Simulation summary

Al4PAs2Sb (11-20) (R3m, #160), t_film = 8.2 Å by AM05 => conduction band minimum below the vacuum level 4.04 eV
In3GaSe4 (P3m1), neutral In vacancy (site 3 of 3), 32-atom cell, from the pure elements by PET-OMAD-S (machine-learned potential) (remark: doubtful: it includes the strain energy of another functional's geometry) => E_form 2.15 eV
MoSSe (P-6m2, #187), neutral native S interstitial, 24-atom supercell, referenced to the pure elements by DFT-PBE (remark: doubtful: it includes the strain energy of another functional's geometry) => E_form 2.53 eV
MgCa3Se4 (Pm-3m, #221) by DFT-PBEsol (remark: doubtful) => average high-frequency dielectric constant 6.348, n∞ (orientational average) 2.520
ordered Mg0.5Zn0.5O (P4/mmm, #123), neutral interstitial F, 32-atom simulation cell by DFT-PBEsol => calculated widest DOS gap near the Fermi level EF 1.145 eV, calculated energy of the lowest unoccupied state relative to the highest occupied state 0.552 eV; vs lab value: Mg0.5Zn0.5O (alloy, P63mc): band gap 4.5 eV (film)
monoclinic indium(II) selenide, isolated sheet, 3 layers thick by PBE+D3(BJ) => mean NN distance 2.683 Å, geometric thickness (center to center of the outermost atoms) 12.31 Å, average spacing between adjacent layers 4.519 Å
ZrHfSeS2O3, isolated sheet by SevenNet-0 (machine-learned potential) (remark: doubtful: the cell and its end members may not have kept one structure) => enthalpy of mixing from the two-dimensional end members HfZrSeS5 and HfZrSeO5 of the same structure type 42.45 meV atom⁻¹
polar orthorhombic zirconium oxide by DFT-PBEsol (remark: doubtful: it includes the strain energy of another functional's geometry) => formation enthalpy -3.55 eV/atom; vs lab value: ZrO2 (phase not stated): formation enthalpy -1090 kJ/mol (298 K)
SnSi2Ge3 (P3m1), (11-20) surface, 4.1 Å film, hydrogen-capped by DFT-PBE => slab thickness between the outermost non-H nuclei 2.218 Å, smallest separation between two non-hydrogen atoms 2.407 Å
Pd2LiSb (Fm-3m, #225) by WC => near-Fermi-level density of states (DOS, window half-width ≈ 0.2 eV) 0.404 states/eV per atom, mean magnitude of the group velocity on the Fermi surface 8.003 10⁵ m/s
AlTi3N4 (P-43m, #215), neutral missing N atom, 32-atom simulation cell by DFT-r2SCAN => average outward breathing displacement of the defect's nearest neighbours 0.011 Å, maximum displacement of a host atom from its unrelaxed position 0.121 Å
ordered Cd0.5Hg0.5Te (11-20) (R3m, #160), t_film = 7.0 Å by DFT-HSE06 => IP 5.53 eV
GaBNP (Pmn21, #31) by DFT-PBEsol => VRH shear modulus G 123.0 GPa, polycrystalline Young's modulus (Hill) 297.6 GPa, Poisson's ratio from the Hill-averaged bulk and shear moduli 0.209, calculated Vickers hardness (empirical relation) 18.58 GPa, polycrystalline longitudinal sound velocity 8.636 km s⁻¹, polycrystalline shear wave velocity 5.235 km s⁻¹
Nb2TaHfN4 (P3m1, #156), neutral antisite Ta on the Nb sublattice (site 1 of 2), 32-atom supercell, referenced to the pure elements by DFT-PBEsol => E_form 0.17 eV
Ti3SrBa2O9 (P4mm, #99), neutral missing O atom (site 6 of 6), 30-atom supercell, referenced to the pure elements by DFT-PBE (remark: doubtful: it includes the strain energy of another functional's geometry) => E_form 4.91 eV
CdZnCl4 (C2/m) by MACE-MPA-0+D3(BJ) (machine-learned potential) => lowest ω_opt(Γ) (< 0 if imaginary) 39.51 1/cm
GeCSi6O16 (P-4, #81) by vdW-DF-cx => CBM effective mass 0.67 mₑ
ordered Sn0.5Ge0.5Te (010) (Cm, #8), t_film = 4.3 Å by DFT-HSE06 => calculated bandgap 0.87 eV
strontium (001) (Fm-3m, #225), t_film = 12.0 Å by DFT-HSE06 (remark: doubtful: the step to a band edge, which was taken from another method's bands, may not hold here) => calculated bandgap 0.00 eV; vs lab value: bulk Sr (Fm-3m): band gap 0 eV (a metal, no gap)
Mg4PBr5 (10-10) (P-62m, #189), t_film = 20.4 Å by PBE0@PBE => IP 6.49 eV
delafossite CoPdO2 (11-20) (R-3m, #166), t_film = 5.6 Å by PET-OMat-S (machine-learned potential) => γ_surf 1.28 J m-2
Co3Ni3Sn4TeS3 (Cm) by DFT-PBEsol => formation enthalpy -0.34 eV/atom
ZrHfSr2O6 (C2/m, #12) by HSE06@PBE => calculated bandgap 5.58 eV
Sn3GeTe2S2Se4, isolated sheet by DFT-r2SCAN (remark: doubtful: it includes the strain energy of another functional's geometry) => enthalpy of mixing from the two-dimensional end members Sn3GeS4Se4 and Sn3GeTe4Se4 of the same structure type 5.628 meV atom⁻¹